With GGA-PBEsol, we obtain for Ru6Ge2Si in P-6 (+0.5% biaxial strain in the (0001) plane) a near-Fermi-level density of states (DOS, window half-width ≈ 0.2 eV) of 0.807 states/eV per atom, an E_strained − E_unstrained of 0.877 meV/atom and an average in-plane normal stress (+ tensile, − compressive) of 2.054 GPa. Calculations on ordered Zr₀.₅Ti₀.₅O₂ in I4₁/amd, No. 141 (+0.5% biaxial strain in the (100) plane) with LDA yield an electron effective mass of 1.21 m₀. In the lab, unstrained AlNi (B2, Pm-3m) shows a density of 5.9 g/cm³ (approximate). Calculations on B2 AlNi in Pm-3m, No. 221 (+1% biaxial strain in the (001) plane) with GGA-PBE yield a D_calc of 5.845 g cm⁻³, an average nearest-neighbor distance ⟨d_NN⟩ of 2.510 Å, a shortest Al–X distance (X in the first shell) of 2.510 Å, a distance from Al to its farthest first-shell neighbor of 2.510 Å and an out-of-plane strain normal to (001) of -1.442 %. With r²SCAN, we obtain for GaInNi₂O₅ in P6₃/mmc, No. 194 a largest on-site spin moment of 1.630 μB. With PET-OMat-S (machine-learned potential), we obtain for HgMnS₂ in P-4m2, No. 115 (remark: not the ground state) a bulk modulus K of 54 GPa. Calculations on PbCaZrSnO6 in F-43m with mBJ (remark: doubtful: the gap is so narrow that the bands may be crossed or inverted) yield a theoretical smallest valence-to-conduction band gap at the same k-point of 0.017 eV. Experiment gives MgF2 (P42/mnm) a highest zone-centre phonon of 515 cm⁻¹ (polarized Raman scattering at room temperature). With GGA-PBE, we obtain for rutile MgF₂ in P4₂/mnm, No. 136 (remark: without LO-TO splitting) a highest phonon wavenumber at q = 0 (without LO–TO splitting) of 488 cm-1. Calculations on B₅P₃As₂ in R3m, No. 160 (+2% biaxial strain in the (0001) plane) with r²SCAN yield an a-axis lattice constant of 3.343 Å, a c-axis length of 40.01 Å, a D_calc of 3.819 g cm⁻³, an average nearest-neighbor distance ⟨d_NN⟩ of 1.995 Å, a shortest P–X distance (X in the first shell) of 1.951 Å and a distance from P to its farthest first-shell neighbor of 2.032 Å. Calculations on K₆CTe in P-6m2, No. 187 with GGA-PBEsol yield an E_f of 0.30 eV per atom. Calculations on Al₄PAs₂Sb in R3m, No. 160 with GGA-PBEsol yield a directionally averaged hole effective mass (harmonic mean) of 0.261 m₀. Calculations on ordered InTe₀.₅S₀.₅ in Fmmm, No. 69 (+0.8% biaxial strain in the (001) plane) with GGA-PBEsol yield an E_strained − E_unstrained of 0.425 meV/atom and an average in-plane normal stress (+ tensile, − compressive) of 0.468 GPa. With PBE+U, we obtain for CdCu₃Ni₂Eu in Pnma, No. 62 an E_f of -0.10 eV per atom. Calculations on ordered CoGe₀.₅Si₀.₅ in P2₁, No. 4 with GGA-PBEsol yield a D_calc of 8.084 g cm⁻³, an average nearest-neighbor distance ⟨d_NN⟩ of 2.320 Å, an a-axis lattice constant of 4.474 Å, a lattice parameter b of 4.476 Å, a c-axis length of 4.485 Å and a β (conventional cell) of 90.55 deg. With PBE0, we obtain for Ti₂PbBaO₆ in Imm2, No. 44 (-1.5% biaxial strain in the (001) plane) a theoretical smallest valence-to-conduction band gap at the same k-point of 4.817 eV. Calculations on Nb₂Sr₄O₉ in P-3m1, No. 164 with GGA-PBE yield a V/N of 15.8 Å³ per atom. Calculations on SnTiTe₄ in P3m1, No. 156 (at 1.5 GPa) with LDA yield a near-Fermi-level density of states (DOS, window half-width ≈ 0.2 eV) of 0.607 states/eV per atom.